BLYP gives willemite-II Si3N4 in I-43d an average volume per atom of 10.1 Å3/atom. In the lab, Si3N4 (P63/m) shows a volume of 10.39 Å³/atom (200 K, diffraction). PBE gives orthorhombic perovskite CdSnO₃ (remark: doubtful: it includes the strain energy of another functional's geometry) a relative energy E_rel (reference: R3m structure) of -195.3 meV atom⁻¹. MACE-MPA-0 (machine-learned potential) predicts that half-Heusler PdMnSb in F-43m has an average volume per atom of 20.1 Å3/atom. Experimentally, it has a volume of 20.16 Å³/atom (diffraction). MACE-MPA-0 (machine-learned potential) gives Co₃Pd in P-6m2 a G_VRH of 86.74 GPa, an isotropic Young's modulus in the Voigt–Reuss–Hill (VRH) scheme of 225.9 GPa, an elastic stiffness c11 of 322.9 GPa, an elastic stiffness c12 of 147.2 GPa, an elastic stiffness c13 of 104.4 GPa and an elastic stiffness c33 of 354.9 GPa. PW91 gives C49 TiSi2 in Cmcm a near-Fermi-level density of states (DOS, window half-width ≈ 0.2 eV) of 0.261 states/eV per atom. PBEsol gives InCrV₂O₈ in C2/m (biaxially strained by -3% in the (001) plane) an average volume per atom of 12.0 Å3/atom. HSE06@PBE gives SnBi₄Te₇ in P-3m1 (biaxially strained by +3.6% in the (0001) plane) (remark: doubtful: the step to a band edge, which was taken from another method's bands, may not hold here) a calculated min. direct gap of 0.329 eV. PBEsol predicts that TiMoGe₂Si₂ in C2 (biaxially strained by -1.2% in the (100) plane) has a largest Ti–ligand distance in the first coordination shell of 3.239 angstrom and an out-of-plane strain normal to (100) of 0.679 %. vdW-DF gives HfZr2N3 in P-3m1 (-1% biaxial strain in the (0001) plane) a near-Fermi-level density of states (DOS, window half-width ≈ 0.4 eV) of 0.325 states/eV per atom. SevenNet-0 (machine-learned potential) gives ordered SnS₀.₆Te₀.₄ in I4/mmm an E_form of -0.35 eV per atom. LDA predicts that Li₂AgIn in Fm-3m (remark: without LO-TO splitting) has a highest phonon wavenumber at q = 0 (without LO–TO splitting) of 414 cm^-1. PBEsol gives LiAg₇ in Fm-3m a bulk modulus B0 of 102 GPa. PBE predicts that wurtzite MgO in P6₃mc has a cell length a of 3.312 angstrom, a c of 5.112 angstrom, a ρ of 2.756 g/cm^3 and an average nearest-neighbor distance of 1.990 angstrom. In experiments on MgO (periclase, Fm-3m), the density is 3.58 g/cm³ (298 K). PBEsol predicts that HfSiC₂ in P6₃mc (under 10 GPa pressure) (remark: doubtful) has a mean electronic dielectric constant ε∞ of 13.34 and a directionally averaged long-wavelength refractive index of 3.652. HSE06 predicts that PbWO₅ in Amm2 (cell parameters taken from GeWO₅) has a calculated min. direct gap of 1.842 eV. PET-MAD-S 1.6 (machine-learned potential) gives HfW₄NbC₆ in P3m1 a G_VRH of 136.6 GPa, an isotropic Young's modulus in the Voigt–Reuss–Hill (VRH) scheme of 354.2 GPa, an elastic stiffness c11 of 463.9 GPa, an elastic stiffness c12 of 197.3 GPa, an elastic stiffness c13 of 211.6 GPa and an elastic stiffness c33 of 435.0 GPa.